Computed values

At the GGA-PBE level, In$_{3}$PAs$_{2}$ (P3m1, trigonal) ((0001) in-plane biaxial strain of -1.5%) shows a unit cell dimension a of 4.246 Å, a c lattice constant of 10.66 Å, a ρ of 5.240 g/cm3, a mean nearest-neighbour distance of 2.607 Å, a minimum first-shell coordination distance d$_{min}$ of P of 2.577 Å and a first-shell P bond distance (max.) of 2.591 Å.
According to GGA-PBE, ordered In$_{0.5}$Al$_{0.5}$Te (R-3m, rhombohedral) (remark: without LO-TO splitting) has a maximum zone-center phonon frequency (no LO-TO splitting) of 255 1/cm.
In experiments on NbN (Fm-3m), the volume is 10.52 Å³/atom (diffraction). According to DFT-LDA, zinc blende NbN has a volume per atom of 12.8 Å^3/atom.
At the GGA-PBEsol level, Pt$_{6}$TiSi$_{2}$ (P-6, hexagonal) ((0001)-plane biaxial strain: -3%, cell clamped out of plane) shows an electronic DOS in a window of about ±0.2 eV centered on the Fermi energy of 0.214 states/eV per atom, an E(ε) − E(0) of 47.72 meV per atom and an average in-plane stress (σ$_{xx}$ + σ$_{yy}$)/2 (tensile > 0) of -18.59 GPa.
At the HSE06@PBE level, a freestanding sheet of ordered HfSe$_{0.75}$S$_{1.25}$ (+1.2% in-plane biaxial strain) shows a calculated band gap of 1.69 eV.
At the GGA-PBE level, Ti$_{2}$W$_{2}$AlC$_{3}$ (P3m1, trigonal) shows a formation energy per atom of -0.46 eV per atom.
At the GGA-PBE level, ScGeSbTe$_{4}$ (Cmme, orthorhombic) ((001) in-plane biaxial strain of -0.8%) shows an E(ε) − E(0) of 0.983 meV per atom and an average in-plane stress (σ$_{xx}$ + σ$_{yy}$)/2 (tensile > 0) of -0.591 GPa.
According to GGA-PBE, TiWGe (P-62m, hexagonal) (at a pressure of 12 GPa) has a calculated band gap of 0.00 eV.